Formula; Symmetry; Case; Method; Remark; Theoretical smallest direct gap [eV]; experimental value
ThCl4; I41/amd; (110) surface, 17.9 Å film; HSEsol; -; 5.242; -
ordered Ga₀.₅Al₀.₅As₀.₅Sb₀.₅; R3m, rhombohedral; (112̄0) face, 4.1 Å thick film; GGA-PBE; -; 1.585; -
InBP2; R3m; (11-20) surface, 3.7 Å film; WC; -; 1.277; -
zinc blende cuprous bromide; -; (110) face, 12.1 Å thick film; GGA-PBE; -; 1.444; bulk CuBr (γ, F-43m): band gap 3.08 eV (0 K, direct)
InP; -; (110) film, about 8 Å thick, with N for the outermost P; HSE06@PBE; -; 0.403; -
silver(I) selenide; Cmcm, orthorhombic; (100) face, 4.6 Å thick film; GGA-PBEsol; -; 1.906; bulk Ag2Se (orthorhombic, P212121): band gap 0.15 eV
hafnium dioxide; Pca2₁, orthorhombic; -; PBE0@PBE; -; 7.283; HfO2 (phase not stated): smallest direct gap 5.9 eV
α-molybdic oxide; Pnma, orthorhombic; -; vdW-DF2; -; 2.552; MoO3 (orthorhombic alpha-MoO3, Pnma): smallest direct gap 3.2 eV (nanostructure, diffuse reflectance spectroscopy)
ordered Sn₀.₅Ge₀.₅O₂; Cmmm, orthorhombic; (100) face, 12.9 Å thick film; GGA-PBEsol; -; 0.838; -
Cs₄CdAsP; R3m, rhombohedral; (112̄0) face, 9.3 Å thick film; HSE06@PBE; -; 0.940; -
SrLaGaO4; I4mm; (100) surface, 9.6 Å film; HSE06@PBE; -; 4.117; -
monoclinic calcium acetylide-II; -; (010) face, 4.1 Å thick film; GGA-PBEsol; -; 3.390; -
GeSc₂SeTe₃; Imm2, orthorhombic; -; HSEsol; doubtful: the step to a band edge, which was taken from another method's bands, may not hold here; 0.758; -
Ga₂AlSbAs₂; I4̄m2, tetragonal; (100) face, 8.2 Å thick film; HSE06@PBE; -; 1.470; -
ordered WS₁.₅Se₀.₅; Pm, monoclinic; -; HSE06@PBE; -; 2.115; -
CdPbSeTe; P3m1, trigonal; -; HSEsol; -; 2.056; -
RbBiO2; C2/c; (001) surface, 12.6 Å film; HSE; -; 3.103; -
Hf2TeSe3; P-3m1; sheet, 1 layer; r2SCAN+rVV10; -; 0.239; -
argutite (germanium oxide); -; (100) face, 6.6 Å thick film; HSE; -; 4.181; bulk GeO2 (rutile, P42/mnm): band gap 4.68 eV (10 K, optical absorption)
zinc blende gallium(III) nitride; F4̄3m, cubic; (110) face, 14.6 Å thick film; r²SCAN; -; 1.953; bulk GaN (zincblende, F-43m): band gap 3.3 eV (0 K)
ordered Zr₀.₅Ti₀.₅O₂; C2/m, monoclinic; -; AM05; -; 2.923; Zr0.5Ti0.5O2 (alloy, Pbcn): band gap 3.65 eV (diffuse reflectance at room temperature)
cadmium(II) chloride; Pnnm, orthorhombic; (001) face, 9.7 Å thick film; rSCAN; -; 3.075; bulk CdCl2 (R-3m): band gap 6.4 eV (single crystal, near-normal-incidence reflectance)
CsKSnCl₆; F4̄3m, cubic; (110) face, 7.4 Å thick film; HSE06@PBE; -; 4.074; -
B1 magnesium selenide; -; (001) face, 10.9 Å thick film; HSE06@PBE; -; 3.271; bulk MgSe (zinc blende, F-43m): band gap 4.05 eV (300 K)
hafnium(IV) selenide; P6₃/mmc, hexagonal; atomically thin sheet, number of layers: 2; PBE+D3(BJ); -; 1.044; bulk HfSe2 (1T, P-3m1): smallest direct gap 2.02 eV (reflectivity)
ordered W₀.₅Mo₀.₅S₁.₅Se₀.₅; Cm, monoclinic; atomically thin sheet, number of layers: 2; HSE06@PBE; -; 1.919; -
h-BN-type magnesia; -; (0001) face, 10.6 Å thick film; GGA-PBEsol; -; 3.372; bulk MgO (Fm-3m): band gap 7.7 eV (approximate)
BP; R-3m; -; HSE; -; 3.294; BP (F-43m): smallest direct gap 4.25 eV (film, photo- and electroreflectance)
W4MoS10; Cm; -; HSE06+D3(BJ)-ATM; -; 2.110; -
SnBiSbTe4; R3m; -; HSE03; -; 0.406; -
1T-hafnium disulphide; P3̄m1, trigonal; -; optB88-vdW; -; 1.846; -
ordered Mg₀.₂₅Cd₀.₂₅Zn₀.₅O; Cm, monoclinic; (010) face, 5.1 Å thick film; HSE06@PBE; -; 3.030; -